Simulation summary

Calculations on monoclinic Fe$_{5}$B$_{2}$ in #15 with vdW-DF-cx yield a max. atomic moment of 2.13 μB, a J$_{s}$ of 1.68 T, an abs(P(E$_{F}$)) of 31 % and an energy gain of the FM state over the most stable alternative spin configuration of 71 meV per magnetic atom.

With r2SCAN, we obtain for tetragonal Fe$_{6}$Ga$_{2}$C in #123 a max. atomic moment of 2.75 μB, a J$_{s}$ of 0.61 T, an abs(P(E$_{F}$)) of 8 % and an energy gain of the FM state over the most stable alternative spin configuration of -26 meV per magnetic atom.

With r2SCAN+U, we obtain for rhombohedral CoTe$_{6}$O$_{13}$ in #148 a max. atomic moment of 2.62 μB, a J$_{s}$ of 0.00 T and an energy gain of the FM state over the most stable alternative spin configuration of -3 meV per magnetic atom.

With r2SCAN, we obtain for cubic InCr$_{4}$S$_{8}$ in #216 a max. atomic moment of 2.68 μB, a J$_{s}$ of 0.50 T, an abs(P(E$_{F}$)) of 100 % and an energy gain of the FM state over the most stable alternative spin configuration of 18 meV per magnetic atom.

Calculations on Sc6In2O in Fm-3m with r2SCAN yield a max. atomic moment of 0.30 μB, a J$_{s}$ of 0.24 T, an abs(P(E$_{F}$)) of 74 % and an energy gain of the FM state over the most stable alternative spin configuration of 18 meV per magnetic atom.

Calculations on trigonal CoPd$_{2}$F$_{9}$ in #150 with r2SCAN yield a max. atomic moment of 2.86 μB, a J$_{s}$ of 0.15 T, an abs(P(E$_{F}$)) of 100 % and an energy gain of the FM state over the most stable alternative spin configuration of 17 meV per magnetic atom.

Calculations on Fe6CoSi in P4/mmm with r2SCAN yield a max. atomic moment of 2.66 μB, a J$_{s}$ of 2.17 T, an abs(P(E$_{F}$)) of 35 % and an energy gain of the FM state over the most stable alternative spin configuration of 69 meV per magnetic atom.

Calculations on tetragonal La$_{3}$Cu$_{2}$ in #139 with r2SCAN yield a max. atomic moment of 0.15 μB, a J$_{s}$ of 0.06 T, an abs(P(E$_{F}$)) of 4 % and an energy gain of the FM state over the most stable alternative spin configuration of 13 meV per magnetic atom.

With r2SCAN+rVV10, we obtain for V6O11 in P-1 a max. atomic moment of 1.24 μB, a J$_{s}$ of 0.55 T, an abs(P(E$_{F}$)) of 100 % and an energy gain of the FM state over the most stable alternative spin configuration of 13 meV per magnetic atom.

Calculations on cubic V$_{2}$Si$_{2}$O$_{7}$ in #227 with r2SCAN (remark: the magnetic order is undecided) yield a max. atomic moment of 1.57 μB, a J$_{s}$ of 0.49 T and an energy gain of the FM state over the most stable alternative spin configuration of 0.0 meV per magnetic atom.

With r2SCAN, we obtain for tetragonal CoGa$_{2}$S$_{4}$ in #82 a max. atomic moment of 2.35 μB, a J$_{s}$ of 0.00 T and an energy gain of the FM state over the most stable alternative spin configuration of -9 meV per magnetic atom.

Calculations on triclinic Li$_{2}$Cr$_{2}$(PO$_{4}$)$_{3}$ in #2 with r2SCAN+rVV10 (remark: the magnetic order is undecided) yield a max. atomic moment of 2.21 μB, a J$_{s}$ of 0.27 T and an energy gain of the FM state over the most stable alternative spin configuration of 4 meV per magnetic atom.

Calculations on Sr12Co10O27 in P1 with r2SCAN+U yield a max. atomic moment of 2.61 μB, a J$_{s}$ of 0.00 T and an energy gain of the FM state over the most stable alternative spin configuration of -60 meV per magnetic atom.

With r2SCAN, we obtain for Mn3Co20B6 in Fm-3m a max. atomic moment of 3.47 μB, a J$_{s}$ of 1.54 T, an abs(P(E$_{F}$)) of 36 % and an energy gain of the FM state over the most stable alternative spin configuration of 26 meV per magnetic atom. As measured, Mn3Co20B6 (alloy, Fm-3m) has a saturation moment per atom of 0.6931 μB (6 K, SQUID magnetometry).

With r2SCAN, we obtain for YbAgGe in P-62m (remark: the magnetic order is undecided) a max. atomic moment of 0.36 μB, a J$_{s}$ of 0.08 T, an abs(P(E$_{F}$)) of 71 % and an energy gain of the FM state over the most stable alternative spin configuration of 1 meV per magnetic atom. When YbAgGe (P-62m) is measured, the ordered moment is 1.62 μB (for Yb, neutron diffraction).

With r2SCAN, we obtain for orthorhombic ZrTi$_{3}$N in #63 (remark: the magnetic order is undecided) a max. atomic moment of 0.05 μB, a J$_{s}$ of 0.01 T, an abs(P(E$_{F}$)) of 6 % and an energy gain of the FM state over the most stable alternative spin configuration of 0.0 meV per magnetic atom.

Calculations on Hg2Ir2O7 in Fd-3m with r2SCAN (remark: the magnetic order is undecided) yield a max. atomic moment of 0.23 μB, a J$_{s}$ of 0.10 T, an abs(P(E$_{F}$)) of 4 % and an energy gain of the FM state over the most stable alternative spin configuration of 1 meV per magnetic atom.

With r2SCAN, we obtain for trigonal VTcAl in #164 a max. atomic moment of 1.43 μB, a J$_{s}$ of 0.00 T, an abs(P(E$_{F}$)) of 0.00 % and an energy gain of the FM state over the most stable alternative spin configuration of -31 meV per magnetic atom.

Calculations on monoclinic Cr$_{2}$F$_{5}$ in #15 with r2SCAN yield a max. atomic moment of 3.04 μB, a J$_{s}$ of 0.00 T and an energy gain of the FM state over the most stable alternative spin configuration of -12 meV per magnetic atom. In the lab, it shows an ordered moment of 3.59 μB (for Cr, the larger of two sites', assigned to Cr²⁺, at 2 K, by neutron diffraction, on a powder).

With r2SCAN, we obtain for Sc4PtAl in F-43m a max. atomic moment of 0.21 μB, a J$_{s}$ of 0.09 T, an abs(P(E$_{F}$)) of 15 % and an energy gain of the FM state over the most stable alternative spin configuration of 10 meV per magnetic atom.

With HSE06, we obtain for orthorhombic GdScO$_{3}$ (remark: the magnetic order is undecided) a max. atomic moment of 6.86 μB, a J$_{s}$ of 0.00 T and an energy gain of the FM state over the most stable alternative spin configuration of -1 meV per magnetic atom.

With r2SCAN+U, we obtain for tetragonal Cu$_{3}$MgO$_{4}$ in #84 a max. atomic moment of 0.60 μB, a J$_{s}$ of 0.00 T and an energy gain of the FM state over the most stable alternative spin configuration of -71 meV per magnetic atom.

Calculations on LiBa5Nb4O15 in R-3m with r2SCAN yield a max. atomic moment of 0.21 μB, a J$_{s}$ of 0.03 T and an abs(P(E$_{F}$)) of 66 %.

Calculations on orthorhombic CoCrO$_{4}$ in #63 with r2SCAN yield a max. atomic moment of 2.48 μB, a J$_{s}$ of 0.00 T and an energy gain of the FM state over the most stable alternative spin configuration of -51 meV per magnetic atom.